vacancy-ordered double perovskite Rb2SnBr6 [Fm-3m] by PBEsol → atomic volume 33.3 Å³ per atom
SnSi5C6 [Pm, monoclinic] by PET-MAD-S 1.6 (machine-learned potential) (remark: without LO-TO splitting) → highest-frequency Γ mode without LO–TO splitting 891 cm⁻¹
In2GaNAs2 [P3m1, trigonal], at 1.5 GPa by r2SCAN → D(E) averaged from about 0.2 eV below to about 0.2 eV above E_F 0.154 states/eV per atom
WMoO6 [P21, monoclinic], +3% uniaxial strain along [100], other dimensions held by PBE (remark: doubtful) → hole effective mass m_h* harmonically averaged over directions 1.716 mₑ
Zn8SSe4Te3 [P3m1, trigonal] by PET-OMat-S (machine-learned potential) → lowest ω_opt(Γ) (< 0 if imaginary) 21.53 cm⁻¹
Sr2NF [R-3m, rhombohedral] by PBEsol → average electron effective mass 0.31 mₑ
Ga3AlN3P [P3m1, trigonal], +6.75% shear strain between [0001] and [1-100] by LDA → D(E) averaged from about 0.2 eV below to about 0.2 eV above E_F 0.056 states/eV per atom, total energy per atom referenced to zero strain 11.83 meV per atom, tangential stress 4.266 GPa
wurtzite CdTe [P63mc] by PBE → theoretical density 5.470 g/cm³, mean nearest-neighbour distance 2.870 Å, lattice parameter a 4.682 Å, unit-cell parameter c 7.677 Å, mean Te-site bond distance (CN = 4) 2.871 Å [measured: density 5.9 g/cm³ (wurtzite, 300 K), a = 4.57, c = 7.47 Å]
B2 ScAg [Pm-3m] by TPSS (remark: without LO-TO splitting) → highest-frequency Γ mode without LO–TO splitting 171 cm⁻¹
GaBNP [P3m1, trigonal], at 4 GPa by r²SCAN+rVV10 → D(E) averaged from about 0.2 eV below to about 0.2 eV above E_F 0.141 states/eV per atom
rhombohedral BiFeO3 [R3c] by HSE06 → calculated bandgap energy 3.17 eV
InAl3AsBi3 [Cm, monoclinic], +1.2% biaxial strain in the (001) plane by MACE-MPA-0 (machine-learned potential) → atomic volume 32.1 Å³ per atom
HgLaTe2 [R-3m] by SevenNet-0 (machine-learned potential) → ΔH_f -0.90 eV per atom
InGaNSb [R3m, rhombohedral], +1% biaxial strain in the (0001) plane by r²SCAN+D3(BJ) → D(E) averaged from about 0.2 eV below to about 0.2 eV above E_F 0.148 states/eV per atom
Mg4S3Te [Pm, monoclinic], +0.75% uniaxial strain along [010] by r2SCAN → average electron effective mass 0.26 mₑ
rock-salt ZnTe [Fm-3m] by PBEsol → atomic volume 22.5 Å³ per atom [measured: ZnTe (F-43m): volume 28.22 Å³/atom (diffraction)]
BaCaNb2O6 [Amm2, orthorhombic] by PBE → D(E) averaged from about 0.2 eV below to about 0.2 eV above E_F 0.264 states/eV per atom
MnSe2O6 [P21/c, monoclinic] by PBE+U → max. atomic spin moment m_s 3.120 μ_B
WTe2, freestanding sheet, +1.6% biaxial strain in its plane by PBEsol → lowest ω_opt(Γ) (< 0 if imaginary) 121.2 cm⁻¹
HgZnTe2 [P-4m2], -1.5% uniaxial strain along [001] by PBE → atomic volume 32.6 Å³ per atom
Ag3AsS3 [R3c, rhombohedral], -3% uniaxial strain along [0001] by HSE06@PBE → calculated lowest direct band-gap energy E_dir 2.324 eV [measured: unstrained Ag3AsS3 (R3c): smallest direct gap 2.17 eV (optical absorption)]
D022 TaAl3 by vdW-DF-C09 → atomic volume 15.8 Å³ per atom [measured: volume 15.75 Å³/atom (293 K, diffraction)]
BaAl4Si3 [P4/mmm, tetragonal], on the lattice of BaMg4Si3 by PBE → D(E) averaged from about 0.2 eV below to about 0.2 eV above E_F 0.358 states/eV per atom, elastic modulus C11 41.84 GPa, elastic modulus C12 45.49 GPa, elastic modulus C13 29.24 GPa, elastic modulus C33 22.15 GPa, elastic modulus C44 7.02 GPa
InAlPSb [R3m, rhombohedral], -1% biaxial strain in the (0001) plane by PBEsol → lowest ω_opt(Γ) (< 0 if imaginary) 48.58 cm⁻¹
WTaIr2Co4 [Amm2, orthorhombic] by PET-OMat-S (machine-learned potential) (remark: without LO-TO splitting) → highest-frequency Γ mode without LO–TO splitting 266 cm⁻¹
KScSn2O6 [Pmm2] by PBEsol (remark: doubtful) → hole effective mass m_h* harmonically averaged over directions 2.838 mₑ
wurtzite GaN [P63mc, hexagonal] by HSE06 → calculated bandgap energy 3.04 eV [measured: band gap 3.36 eV (300 K, direct)]
In3GaTe4 [P3m1, trigonal] by PET-OMat-S+D3(BJ) (machine-learned potential) → atomic volume 33.7 Å³ per atom
Fe2Co4InAl [R-3m, rhombohedral] by SCAN → magnetic moment per atom 1.30 μB/atom
BiGaTe3, freestanding sheet by PBEsol (remark: doubtful) → ionization potential 4.27 eV
Hf2ZrNb2N5 [R-3m, rhombohedral], -1% biaxial strain in the (0001) plane by PBE → atomic volume 11.3 Å³ per atom
Ti4Hf2CN [P-3m1] by PET-OMat-S (machine-learned potential) → arithmetic mean of the Voigt and Reuss shear moduli 45.98 GPa, aggregate Young's modulus Y (VRH) 122.8 GPa, elastic modulus C11 222.4 GPa, elastic modulus C12 113.0 GPa, elastic modulus C13 65.80 GPa, elastic modulus C33 194.4 GPa